LaSc$_{2}$Au$_{3}$ (P4/mmm, #123) by r²SCAN → site moments (La) 0.07 μB
VGeSi (P3$_{2}$12, #153) by r²SCAN → site moments (V) 0.30 μB
Hg$_{3}$MnS$_{2}$F$_{6}$ (P-3m1, #164) by r2SCAN+U+rVV10 → site moments (Mn) 2.51 μB
Fe3Si (Pm-3m) by r²SCAN → site moments (Fe) 2.65 μB, site moments (Si) -0.16 μB [experimental value: Fe3Si (Fm-3m): ordered moment 2.2 μB (for Fe)]
Mn6NiRh5 (Immm) by r²SCAN → site moments (Ni) 0.98 μB
K$_{3}$CrF$_{6}$ (Fm-3m, #225) by r2SCAN+U → site moments (Cr) 2.40 μB
MnNiRhSn (I-4m2, #119) by r²SCAN → site moments (Mn) 3.91 μB, site moments (Ni) 0.55 μB, site moments (Rh) 0.37 μB
Ag$_{2}$MnPuO$_{6}$ (P-1, #2) by r2SCAN+U → site moments (Ag) -0.06 μB, site moments (Mn) 3.26 μB, site moments (Pu) 1.79 μB
LaY$_{3}$In$_{2}$ (Pmc2$_{1}$, #26) by r²SCAN → site moments (La) 0.45 μB
MnCr$_{2}$Te$_{6}$ (C2/m, #12) by r2SCAN+rVV10 → site moments (Mn) 3.52 μB, site moments (Cr) 2.98 μB
MgHgF$_{6}$ (R-3, #148) by r²SCAN → site moments (Hg) 0.60 μB, site moments (F) 0.23 μB
CaZnVF$_{6}$ (P-31c, #163) by r2SCAN+U → site moments (V) 2.28 μB
TaFe$_{2}$Pt (I-4m2, #119) by r²SCAN → site moments (Ta) -0.47 μB, site moments (Pt) 0.03 μB
MnFe2 (Cmcm) by r²SCAN → site moments (Mn) 3.61 μB
KSrTiF$_{6}$ (Imma, #74) by r2SCAN+U → site moments (Ti) 0.71 μB
Sr$_{6}$Ca$_{2}$Mg (P4$_{2}$/mnm, #136) by r²SCAN → site moments (Mg) 0.07 μB